Calculated properties

We ran PBEsol on NiMn (space group P4/mmm) and found that its ΔH$_f$ is -0.09 eV per atom.

We ran PBEsol on C2SiN4 (space group I-42d) and found that its calculated lowest direct bandgap is 2.727 eV.

When CuNbO$_3$ (copper niobium oxide) (space group R$\bar{3}$c, no. 167) is calculated with SCAN, the electron effective mass is 0.58 mₑ.

When zinc-blende indium arsenide (ε$_{biax}$ = -0.8% in the (001) plane) is calculated with PET-OMAD-S+D3(BJ) (machine-learned potential), the lowest zone-center optical phonon frequency (negative if imaginary) is 219.0 cm⁻¹.

When GaAlP2 (space group P3m1) (+2.4% biaxial strain in the (11-20) plane, other dimensions held) is calculated with PBE (remark: doubtful), the electron effective mass is 0.13 mₑ.

Experimentally, HfSiO4 (I41/amd) has a volume of 10.73 Å³/atom (diffraction). We ran AM05 on hafnium silicate (space group Cmmm, no. 65) and found that its volume per atom is 10.2 Å^3/atom.

As measured, Si (Fd-3m) has a longitudinal speed of sound of 8.43 km/s (approximate), a transverse speed of sound of 5.32 km/s (298 K, quasi-isotropic) and a Debye temperature of 636 K (calorimetric, near 0 K, from T^3 law). When hexagonal diamond silicon (space group P6$_3$/mmc, no. 194) is calculated with WC, the aggregate compressional wave velocity V$_P$ is 8.680 km s⁻¹, the transverse sound velocity v$_t$ of the polycrystalline aggregate is 5.112 km s⁻¹ and the Debye temperature from elastic constants is 620.5 K.

When NbMoO$_5$ (niobium molybdenum oxide) (space group I4mm, no. 107) is calculated with CHGNet 0.3.0 (machine-learned potential) (remark: without LO-TO splitting), the top zone-centre optical mode is 888 cm⁻¹.

When Ca2TiVO6 (space group P4/mmm) is calculated with r2SCAN, the near-Fermi-level density of states (DOS, window half-width ≈ 0.2 eV) is 0.178 states/eV per atom, the spin polarization P close to the Fermi level is 98.33 % and the largest local spin magnetic moment μ$_{spin}$ is 0.958 μ_B.

We ran HSE06 on ScAl$_3$N$_4$ (scandium aluminum nitride) (space group P3m1, no. 156) (under 4 GPa) and found that its calculated lowest direct bandgap is 4.359 eV.

We ran PBEsol on NaLi$_2$F$_3$ (sodium lithium fluoride) (space group Immm, no. 71) (under 6 GPa) and found that its static relative permittivity is 21.7.

We ran PET-MAD-S 1.6 (machine-learned potential) on NbWC$_2$ (niobium tungsten carbide) (space group Pmm2, no. 25) and found that its volume per atom is 11.1 Å^3/atom.

In experiments on CdS (hexagonal, P63mc) at ambient pressure, the band gap is 2.53 eV. When B1 cadmium sulfide (under 3 GPa) is calculated with PW91, the calculated lowest direct bandgap is 1.778 eV.

When La2ZnTiO6 (space group Fm-3m) is calculated with SevenNet-0 (machine-learned potential) (remark: without LO-TO splitting), the top zone-centre optical mode is 778 cm⁻¹.

We ran PET-OMAD-S (machine-learned potential) on GaInSb$_2$ (gallium indium antimonide) (space group Ima2, no. 46) and found that its volume per atom is 31.5 Å^3/atom.

We ran MACE-MPA-0+D3(BJ) (machine-learned potential) on Ba$_2$SI$_2$ (space group Ibam, no. 72) and found that its ΔH$_f$ is -2.09 eV per atom.

In the lab, unstrained LiAlO2 (P41212) shows a volume of 10.43 Å³/atom (345 K, diffraction). When α-lithium aluminate (ε$_{biax}$ = -1% in the (0001) plane) is calculated with SevenNet-0 (machine-learned potential), the volume per atom is 8.2 Å^3/atom.

We ran PBE on TiWCN (space group P3, no. 143) (under 2.5 GPa) and found that its (V − V$_0$)/V$_0$ is -0.966 %.

Experiment gives AuCd3 (Cu3P type, P63cm) a density of 10.88 g/cm³ (X-ray density, X-ray diffraction). When intermetallic AuCd$_3$ (space group Pm$\bar{3}$m, no. 221) is calculated with PBEsol, the length of lattice vector a is 4.249 Å, the volumetric mass density is 11.56 g/cm³, the ⟨d$_{NN}$⟩ is 3.005 Å, the minimum first-shell coordination distance d$_{min}$ of Cd is 3.005 Å and the longest center-to-vertex distance in the Cd coordination polyhedron is 3.005 Å.

When BaCaTi$_2$O$_6$ (barium calcium titanium oxide) (space group Pm, no. 6) (under 12 GPa) is calculated with PBEsol, the longest center-to-vertex distance in the Ti coordination polyhedron is 1.981 Å and the (V − V$_0$)/V$_0$ is -6.473 %.

When Pd$_3$GaBiS$_2$ (palladium gallium bismuth sulfide) (space group R$\bar{3}$m, no. 166) is calculated with SevenNet-l3i5 (machine-learned potential), the volume per atom is 19.2 Å^3/atom.

When an ultrathin sheet of HfZrVSe$_6$ (hafnium zirconium vanadium selenide) is calculated with PBEsol (remark: doubtful), the work function Φ is 5.54 eV.

When CaCO3 (space group Pnma) (+1% uniaxial strain along [001]) is calculated with PBE+D4, the calculated lowest direct bandgap is 4.682 eV.

We ran r2SCAN on wurtzite boron nitride (uniaxial strain ε = +1.5% along [0001]) and found that its E$_{strained}$ − E$_{unstrained}$ is 4.066 meV per atom and its stress along the uniaxial loading direction (positive for tension) is 14.97 GPa.

We ran PET-OMat-S (machine-learned potential) on intermetallic Fe$_7$Ni (space group P4/mmm, no. 123) (sheared by +4.5% between the [110] and [001] axes) and found that its E$_{strained}$ − E$_{unstrained}$ is 7.329 meV per atom and its shear stress is 4.543 GPa.

We ran PBEsol on KMnH$_3$ (potassium manganese hydride) (space group Pm$\bar{3}$m, no. 221) and found that its arithmetic mean of the Voigt and Reuss shear moduli is 35.24 GPa, its Young's modulus (Voigt–Reuss–Hill average) is 84.38 GPa, its maximum zone-centre phonon frequency ω$_{max}$ of the modelled cell is 1200 cm⁻¹, its largest local spin magnetic moment μ$_{spin}$ is 4.004 μ_B, its Hill-averaged Poisson ratio is 0.197 and its aggregate compressional wave velocity V$_P$ is 5.823 km s⁻¹.

We ran PBEsol on MnFe2Pt4Ni5 (space group Pmm2) and found that its ΔH$_f$ is -0.17 eV per atom.

We ran rev-vdW-DF2 on Ge2SbAsTe5 (space group P3m1) and found that its volume per atom is 28.8 Å^3/atom.

When intermetallic TiCoCu$_2$ (space group P4mm, no. 99) is calculated with PBEsol, the volume per atom is 12.1 Å^3/atom.

We ran PBEsol on K$_2$Na$_2$OI$_2$ (space group I4/mmm, no. 139) and found that its volumetric mass density is 3.106 g/cm³, its ⟨d$_{NN}$⟩ is 2.584 Å, its length of lattice vector a is 5.212 Å, its unit-cell edge length c is 15.51 Å and its average distance from the I site to its first coordination shell is 3.097 Å.

When Hf$_3$TaN$_4$ (hafnium tantalum nitride) (space group R$\bar{3}$m, no. 166) is calculated with PBE, the ΔH$_f$ is -1.51 eV per atom.

We ran PET-OMat-S (machine-learned potential) on Ti2Co2GeSi (space group P-6) and found that its elastic stiffness coefficient c$_{44}$ is 106.4 GPa, its Hill-averaged Poisson ratio is 0.288, its aggregate compressional wave velocity V$_P$ is 6.595 km s⁻¹, its transverse sound velocity v$_t$ of the polycrystalline aggregate is 3.598 km s⁻¹ and its Debye temperature from elastic constants is 503.4 K.